Computed values

kesterite-type CZGSe was studied in r2SCAN+rVV10, where its volume per atom equals 21.5 Å³/atom. Experimentally, Cu2ZnGeSe4 (I-42m) has a volume of 21.73 Å³/atom (diffraction).
Within r2SCAN+U, Co1 F6 Mn2 (No. 2) is found to have a total magnetic moment per atom of 0.78 μB/atom.
Ag1 Cd1 Rb1 Se2 (No. 119) was studied in r2SCAN+rVV10, where its heat of formation equals -0.81 eV per atom.
Within r2SCAN+rVV10, Cs2KYBr6 (P21/c) is found to have a heat of formation of -2.13 eV per atom.
H1 S1 Y1 (No. 187) was studied in r2SCANh, where its heat of formation equals -1.81 eV per atom.
Ga2 Mn1 Tc1 (No. 225) was studied in r2SCAN, where its calculated E_gap equals 0.00 eV.
potassium pentafluorotellurate(IV) (No. 57) was studied in r2SCAN, where its total magnetic moment per atom equals 0.00 μB/atom.
Within r2SCAN+rVV10, gaspéite (nickel(II) carbonate) is found to have a heat of formation of -1.46 eV per atom. In the lab, it shows a formation enthalpy of -664 kJ/mol (298 K).
Al1 Li1 Na4 O4 (No. 15) was studied in PBE, where its calculated direct gap E_g^dir equals 2.48 eV.
Ag1 Na1 O6 Os2 (No. 15) was studied in r2SCAN, where its total magnetic moment per atom equals 0.00 μB/atom.
lanthanum gallium oxide (No. 74) was studied in HSE06, where its calculated E_gap equals 5.20 eV. Measurements on LaGaO3 (Pnma) find a band gap of 4.4 eV.
Within r2SCAN+U, Fe2 Na1 O3 (No. 5) is found to have a largest site-resolved magnetic moment of 3.88 μ_B and a saturation magnetization of 0.00 T.
Within PBE, Mg1 Sr1 (No. 221) is found to have a heat of formation of -0.06 eV per atom.
Ti5W3B4N4 (Pmm2) was studied in r2SCAN, where its bulk modulus equals 305 GPa.
Ge2 Rb3 Sb4 Zn6 (No. 139) was studied in r2SCAN+rVV10, where its volume per atom equals 26.5 Å³/atom.
Co4 Li1 Mg1 Y4 (No. 127) was studied in r2SCAN, where its heat of formation equals 0.00 eV per atom.
Within r2SCAN+U, Cs1 F6 Mn2 (No. 227) is found to have a largest site-resolved magnetic moment of 3.87 μ_B, a saturation magnetization of 0.71 T and a spin polarization ratio at the Fermi energy (absolute value) of 100 %.
Within r2SCAN+rVV10, 1T-RhTe2 (P-3m1) is found to have a heat of formation of -0.44 eV per atom.
Within r2SCAN, Fe7Al (Im-3m) is found to have a D_calc of 7.28 g/cc, a ΔE vs. competing phases of 6 meV per atom, an E_coh per atom of 4.63 eV per atom and a DOS at E_F of 0.37 per eV per atom.
Ba1 Cr2 Nd1 O6 (No. 225) was studied in PBE, where its volume per atom equals 11.8 Å³/atom.
Within r2SCAN+rVV10, Mo1 N2 S1 Si1 (No. 156) is found to have a volume per atom of 12.5 Å³/atom.
Within r2SCAN+rVV10, Ac2 I1 K3 Te4 (No. 11) is found to have a calculated E_gap of 2.39 eV.
trisodium antimonate (No. 13) was studied in DD-r2SCANH with spin-orbit coupling, where its calculated E_gap equals 6.06 eV.
Within DD-r2SCANH with spin-orbit coupling, Cl6 Cu1 In1 Rb2 (No. 225) is found to have a smallest vertical gap relative to the band gap E_g, both from DD-r2SCANH of 0.00 eV.